Benchmark for C6H28N6S6Sn2 (P-1)

### Volume
| source | value | notes |
|---|---|---|
| PBEsol | 10.94 Å³/atom | calculated |
| r²SCAN | 11.19 Å³/atom | calculated |
| measured | 11.03 Å³/atom | 170 K, diffraction |